DFT results

MS2 run on Ruddlesden-Popper Sr2TiO4 [I4/mmm] finished: atomic volume = 13.6 Å^3/atom [observed: volume = 13.58 Å³/atom (diffraction)]
r2SCAN+D3 run on niobium iron antimonide half-Heusler finished: formation enthalpy = -0.28 eV atom⁻¹
r2SCAN+rVV10 run on CsHgSe3Y [Cmcm] finished: unit-cell edge length a = 4.237 Å, b = 15.836 Å, lattice parameter c = 11.044 Å [observed: a = 4.223, b = 15.839, c = 10.997 Å (153 K, diffraction, on the paper's own axes)]
r2SCAN+D3 run on CdEuGeSe4 [Ama2] finished: atomic volume = 26.8 Å^3/atom
PBEsol run on B1 lutetium nitride finished: formation enthalpy = -1.94 eV atom⁻¹ [observed: formation enthalpy = -339 kJ/mol (rock salt)]
revPBE+D3 run on cubic potassium cobalt fluoride finished: Co spin moment = 2.51 μB [observed: ordered moment = 3.3 μB (perovskite, for Co)]
revPBE run on wurtzite zinc sulfide [P63mc] finished: bulk elastic modulus = 64 GPa [observed: bulk modulus = 76 GPa (single crystal)]
RPBE run on rock-salt ytterbium monosulfide finished: unit-cell edge length a = 5.673 Å [observed: a = 5.677 Å]
r2SCAN0 run on orthorhombic SiP [Cmc21] finished: unit-cell edge length a = 3.509 Å, b = 20.457 Å, lattice parameter c = 14.555 Å [observed: a = 3.526, b = 20.563, c = 13.666 Å (293 K, diffraction, on the paper's own axes)]
PBEsol, Reuss's bound at 300 K, on the crystal relaxed again in that run on Mg3Al2Si3O12 [Ia-3d] finished: bulk elastic modulus = 158 GPa [observed: bulk modulus = 177 GPa (298 K, adiabatic)]
LAK run on perovskite cesium calcium chloride, on the r2SCAN+rVV10 structure finished: calculated min. direct gap = 6.50 eV
HSE06 run on cesium arsenide [P63cm] finished: calculated min. direct gap = 0.51 eV
RPBE run on barium gadolinium niobate [I4/m] finished: formation enthalpy = -2.88 eV atom⁻¹
r2SCAN+D3 run on InPS4 [I-4] finished: unit-cell edge length a = 5.650 Å, lattice parameter c = 9.037 Å [observed: a = 5.59 Å (tetragonal)]
AM05 run on palladium iodate [Pbca] finished: unit-cell edge length a = 6.394 Å, b = 6.452 Å, lattice parameter c = 14.321 Å [observed: a = 5.839, b = 6.037, c = 15.071 Å (293 K, diffraction, on the paper's own axes)]
G0W0@PBE run on cooperite (platinum(II) sulfide), on the r2SCAN structure finished: calculated min. direct gap = 1.29 eV [observed: optical gap = 0.8 eV (tetragonal, B17, polycrystal)]
r2SCAN run on HgIn2Te4 [I-42m] finished: unit-cell edge length a = 6.269 Å, lattice parameter c = 12.834 Å [observed: a = 6.186, c = 12.37 Å (defect stannite)]
optB86b-vdW run on samarium scandate [Pnma] finished: unit-cell edge length a = 5.777 Å, b = 7.956 Å, lattice parameter c = 5.511 Å [observed: a = 5.762, b = 7.967, c = 5.534 Å (diffraction, on the paper's own axes)]
vdW-DF3-opt2 run on AlB2-type TiB2 [P6/mmm] finished: orientation-averaged shear modulus G = 260 GPa, polycrystalline Young's modulus E = 585 GPa, orientation-averaged Poisson's ratio = 0.124, C11 = 658 GPa, C12 = 70.7 GPa, C13 = 111 GPa [observed: shear modulus = 241 GPa (ceramic, ultrasonic velocity), Young's modulus = 551 GPa (298 K), Poisson's ratio = 0.11 (polycrystal), C11 = 690 GPa (hexagonal, single crystal, 298 K), C12 = 48 GPa (single crystal, dynamic resonance), C13 = 95.25 GPa (single crystal, 300 K)]
B3LYP run on LuPd3 [Pm-3m] finished: formation enthalpy = -1.08 eV atom⁻¹
r2SCANh run on antimony selenoiodide [Pnma] (remark: without LO-TO splitting) finished: highest Γ-point phonon frequency = 228 cm-1 [observed: SbSeI (Pnma): highest zone-centre phonon = 206 cm⁻¹ (film, Raman scattering)]
HSEsol run on Au2Tm [I4/mmm] finished: atomic volume = 19.4 Å^3/atom [observed: volume = 19.69 Å³/atom (diffraction)]
HISS run on B2O10Pb4S [P21/c], on the r2SCAN structure finished: calculated band gap Eg = 4.71 eV [observed: band gap = 4.03 eV (monoclinic)]
RPBE run on seligmannite (AsCuPbS3) finished: atomic volume = 25.8 Å^3/atom [observed: volume = 22.44 Å³/atom (diffraction)]
PBE+D3 run on hexagonal lanthanum bromide finished: atomic volume = 30.6 Å^3/atom [observed: volume = 30.98 Å³/atom (diffraction)]
r2SCAN0 run on BiO8Se2V [P21/c] finished: atomic volume = 13.6 Å^3/atom [observed: volume = 13.71 Å³/atom (293 K, diffraction)]
HSE06+D3 run on cadmoselite (cadmium selenide) finished: unit-cell edge length a = 4.282 Å, lattice parameter c = 6.994 Å [observed: a = 4.3, c = 7.02 Å (hexagonal, single crystal)]
PBE+D3 run on C40 vanadium disilicide [P6422] finished: unit-cell edge length a = 4.498 Å, lattice parameter c = 6.292 Å [observed: a = 4.562 Å (hexagonal)]
r2SCAN run on BLi2Pd3 [P4332] finished: cohesive energy = 4.05 eV atom⁻¹
r2SCAN run on GaMo4S8 [F-43m] finished: magnetization M = 0.08 Bohr magnetons per atom
revPBE run on Sr2Co2O5 [Ima2] finished: unit-cell edge length a = 16.471 Å, b = 5.515 Å, lattice parameter c = 5.431 Å [observed: a = 15.778, b = 5.574, c = 5.47 Å (diffraction, on the paper's own axes)]
MACE-MPA-0 (a learned potential that was trained on PBE), at its own relaxed structure and not DFT's run on tetragonal lanthanum dicarbide [I4/mmm] finished: formation enthalpy = -0.17 eV atom⁻¹ [observed: formation enthalpy = -17 kcal/mol, or -0.246 eV/atom (298 K)]